Simulation summary

Zr2PbSrO6 in P4/mmm, tetragonal by SCAN → formation energy -3.18 eV/atom
VWNb2O8 in C2/m, monoclinic by GGA-PBE (remark: not the ground state) → formation energy -2.31 eV/atom
In2GaAl3Sb6 in Cm by r²SCAN (remark: doubtful: it includes the strain energy of another functional's geometry) → formation energy -0.22 eV/atom
W2CdMgO6 in R3, rhombohedral by vdW-DF (remark: doubtful: it includes the strain energy of another functional's geometry) → formation energy -1.88 eV/atom
AlBN2 in P-6m2, hexagonal by MACE-MPA-0 (machine-learned potential) (remark: doubtful: it includes the strain energy of another functional's geometry) → formation energy -0.43 eV/atom
SnMnCsO4 in Pna2_1, orthorhombic by PBE+U → formation energy -1.86 eV/atom
Na7AgO4 in R-3m, rhombohedral by GGA-PBE (remark: doubtful: it includes the strain energy of another functional's geometry) → formation energy -0.89 eV/atom
CuAgMg in Imma, orthorhombic by PET-MAD-S 1.6 (machine-learned potential) → formation energy -0.08 eV/atom
Hf3SnO8 in Fmm2 by rSCAN (remark: doubtful: it includes the strain energy of another functional's geometry) → formation energy -3.28 eV/atom
SnSi5C3Ge3 in P3m1, trigonal by GGA-PBEsol → formation energy 0.12 eV/atom
LiZnPS4 in I-4 by PET-MAD-S 1.6 (machine-learned potential) → formation energy -0.83 eV/atom
MoWO6 in P4/mmm, tetragonal by r²SCAN (remark: doubtful: it includes the strain energy of another functional's geometry) → formation energy -2.11 eV/atom
Re3B in Cmcm, orthorhombic by GGA-PBEsol → formation energy -0.22 eV/atom
Al6N5Sb in Cm, monoclinic by GGA-PBEsol → formation energy -1.00 eV/atom
Ni3CoSi8 in Pm-3m, cubic by GGA-PBEsol → formation energy -0.51 eV/atom
VCsSi2O6 in Pmn2_1, orthorhombic by PBE+U → formation energy -2.71 eV/atom
TiSi2-type Al2Ru by r²SCAN → formation energy -0.77 eV/atom
La2Sb in I4/mmm by MACE-MPA-0 (machine-learned potential) → formation energy -0.92 eV/atom [measured: formation enthalpy -293.8 kJ/mol (300 K, direct-reaction isoperibol calorimetry)]
Sn5Ge7Si4 in P3m1, trigonal by MACE-MPA-0 (machine-learned potential) → formation energy 0.09 eV/atom
Ag4Ru in P-1, triclinic by r²SCAN (remark: not the ground state; doubtful: it includes the strain energy of another functional's geometry) → formation energy 0.41 eV/atom
GaB2Al3P6 in P31m, trigonal by PBEsol+D3(BJ) (remark: doubtful: it includes the strain energy of another functional's geometry) → formation energy -0.29 eV/atom
defect chalcopyrite Ga2HgTe4 by GGA-PBEsol → formation energy -0.26 eV/atom
Mn3BPO7 in Cm, monoclinic by PBE+U → formation energy -2.51 eV/atom
Sn5SSe4 in Immm, orthorhombic by r²SCAN → formation energy -0.40 eV/atom
CsLaIrO4 in I4mm by rSCAN (remark: doubtful: it includes the strain energy of another functional's geometry) → formation energy -1.86 eV/atom
Ge3Si3C2 in P3m1, trigonal by GGA-PBEsol → formation energy 0.43 eV/atom
GaAgSeTe in Fmmm, orthorhombic by PET-OMat-S (machine-learned potential) → formation energy -0.19 eV/atom
GeSSe in P3m1 by r2SCAN+D3(BJ) (remark: doubtful: it includes the strain energy of another functional's geometry) → formation energy -0.25 eV/atom
GeSn2 in P-3m1, trigonal by GGA-PBEsol (remark: doubtful: it includes the strain energy of another functional's geometry) → formation energy 0.05 eV/atom
Sn3N4 in P31c by PET-OMat-S (machine-learned potential) → formation energy 0.25 eV/atom
HgMgH3F in Amm2, orthorhombic by GGA-PBEsol → formation energy -0.55 eV/atom
NbCs3O8 in I-42m, tetragonal by GGA-PBEsol → formation energy -1.48 eV/atom